According to DFT-LDA, a 2D form of Mn₂SSe₂ (R-3m, No. 166) (number of layers: 1) has a formation energy of -0.33 eV per atom.
At the r2SCAN meta-GGA level, a (100) slab of lithium ruthenium oxide LiRuO₃ (Pnma, No. 62) (10.3 Å thick) shows a work function of 5.20 eV.
According to SCAN0, sulphotsumoite (Bi₃Te₂S) (remark: doubtful) has a calculated widest gap near the Fermi level of 0.314 eV and a calculated gap between filled and empty levels of 0.314 eV.
According to sX-LDA, a film, in (11-20) orientation, of ZnAlPS (with a thickness of about 13 Å, orientation given in the ordered crystal's own axes) has a calculated smallest direct gap of 2.380 eV.
According to DFT (PBEsol), a (110) slab of Y-Sc compound YSc₄ (I4/mmm, No. 139) (7.0 Å thick) has a density of states within about 0.2 eV of the Fermi level of 2.637 states/eV per atom.
According to r2SCAN+rVV10, CaCo₂SiGe (I4mm, No. 107) has a density of states within about 0.4 eV of the Fermi level of 0.436 states/eV per atom.
At the HSE06 hybrid DFT level, the sodium aluminum iodide NaAlI₄ (I-4, No. 82) shows a volume of 49.7 Å³ per atom. Experimentally, NaAlI4 (Pnma) has a volume of 41.29 Å³/atom (diffraction).
At the DFT (PBEsol) level, the V-Pt compound V₂Pt₃ (I4/mmm, No. 139) shows a lowest optical phonon at the zone centre (negative if imaginary) of 72.43 cm⁻¹.
At the EAM (force field) level, a (001) slab of Pt-Cu-Al compound Pt₄Cu₅Al (P-1, No. 2) (11.5 Å thick) shows a surface energy of 2.77 J/m².
According to DFT (PBEsol), a (100) slab of UPS (P4/nmm, No. 129) (3.7 Å thick) has a mean distance to the nearest neighbour of 2.526 Å, a distance between the film's outermost nuclei of 3.284 Å and a shortest distance between two atoms of 2.287 Å.
At the DFT (PBEsol) level, neutral V_Au (site 4 of 5) in Au-Cu-Zn compound Au₁₂Cu₃Zn (P4/mmm, No. 123) (supercell of 32 atoms) shows a density of states within about 0.4 eV of the Fermi level of 0.294 states/eV per atom.
According to PET-OMat-S (machine-learned potential), Ga substituting for Sn (site 3 of 3) in AuCuSn2 (P-1) (1 in 12) (remark: doubtful) has a substitution energy of 0.06 eV.
At the DFT (PBEsol) level, a (110) slab of Ba-Sr-In compound BaSrIn (F-43m, No. 216) (11.5 Å thick) shows a density of states within about 0.2 eV of the Fermi level of 1.417 states/eV per atom.
At the r2SCAN meta-GGA level, neutral V_Sr in strontium iridium germanide Sr₂Ir₅Ge₄ (Fmmm, No. 69) (33-atom cell, chemical potentials of the pure elements) shows a formation energy of 3.57 eV.
According to r2SCAN meta-GGA, neutral V_Ga (next to 4 P) in Ga₂NP (P-4m2, No. 115) (supercell of 32 atoms) has a mean outward shift of the defect site's first shell of neighbours of -0.292 Å and a largest shift of a host atom of 0.304 Å.
At the r2SCAN meta-GGA level, a vanadium-on-tungsten substitution in tantalum tungsten molybdenum phosphide TaWMoP₃ (R3, No. 146) (1/4 substitution) shows a lattice constant a of 5.642 Å, a lattice constant c of 9.659 Å, a mean distance from the doped site to its 6 nearest neighbours of 2.441 Å and a change in volume per atom of -0.512 %.
At the WC level, the rubidium iridium telluride RbIrTe₂ (R-3m, No. 166) shows an electron effective mass of 0.21 electron masses.
At the N12-SX level, a film, in (010) orientation, of HCdOF (with a thickness of about 11 Å, orientation given in the ordered crystal's own axes) shows a calculated band gap of 3.94 eV.
According to GAM, Ba₄SnGeO₈ (Pm, No. 6) (remark: doubtful) has a hole mass (harmonic mean over directions) of 1.576 m_e.
At the MS-PBEl level, the zirconium chromium germanide ZrCr₆Ge₆ (P6/mmm, No. 191) (remark: doubtful: it includes the strain energy of another functional's geometry) shows a formation energy of -0.18 eV per atom.
According to DFT (PBEsol), In_Ag in monoclinic Ag₂CO₃ (1/12 substitution) has a lattice constant a of 3.187 Å, a lattice constant b of 9.694 Å, a lattice constant c of 4.885 Å, a mean distance from the doped site to its 3 nearest neighbours of 2.301 Å and a change in volume per atom of 1.280 %.
According to r2SCAN meta-GGA, a (010) slab of CuSbSe (Pnma, No. 62) (8.2 Å thick) has a mean distance to the nearest neighbour of 2.429 Å, a distance between the film's outermost nuclei of 6.688 Å and a shortest distance between two atoms of 2.339 Å.
At the DFT-LDA level, a (110) slab of Nb-Co-Al compound NbCo₂Al₃ (P4/mmm, No. 123) (8.0 Å thick) shows a density of states within about 0.2 eV of the Fermi level of 0.826 states/eV per atom.
At the r2SCAN meta-GGA level, Mn substituting for Sn in Sc3SnO (C2/m) (1 in 6) shows a density of states within about 0.4 eV of the Fermi level of 0.720 states/eV per atom, a spin polarisation near the Fermi level of 5.11 %, a net spin moment of the cell of 1.175 μB and a largest spin moment on one atom of 3.652 μB.
According to DFT (PBEsol), neutral Bᵢ in Ni₆SiS₂ (I4mm, No. 107) (supercell of 36 atoms) has a density of states within about 0.4 eV of the Fermi level of 0.569 states/eV per atom.
At the HSE06 hybrid DFT level, neutral V_Zn in magnesium zinc oxide Mg₃ZnO₄ (Imm2, No. 44) (32-atom cell, chemical potentials of the pure elements) (remark: doubtful: it includes the strain energy of another functional's geometry) shows a formation energy of 6.78 eV.
At the DFT (PBEsol) level, the (11-20) surface of Al2WO6 (P-31m) (4.8 Å film) shows a surface energy of 1.31 J/m².
At the r2SCAN+D3(BJ)-ATM level, neutral Mg_Pd in magnesium palladium copper oxide MgPdCuO₄ (Imma, No. 74) (supercell of 28 atoms) shows a net spin moment of the cell of 6 μB and a largest spin moment on one atom of 0.862 μB.
At the r2SCAN meta-GGA level, the Zr-Pt compound ZrPt₈ (I4/mmm, No. 139) shows a formation energy of -0.55 eV per atom.
At the DFT (PBEsol) level, neutral Bᵢ in Mo-Rh-Pt compound Mo₂RhPt (P4/mmm, No. 123) (32-atom cell, chemical potentials of the pure elements) shows a formation energy of 0.70 eV.
At the PET-OMat-S+D3(BJ) (machine-learned potential) level, C_Ge (site 8 of 8) in Sn₃Ge₈Si (Cm, No. 8) (1/24 substitution) shows a substitution energy of 2.78 eV.
At the r2SCAN+SOC level, a (001) slab of Ta-W-Mo compound TaW₂Mo₈ (C2/m, No. 12) (5.9 Å thick) (remark: doubtful: it includes the strain energy of another functional's geometry) shows a surface energy of 3.58 J/m².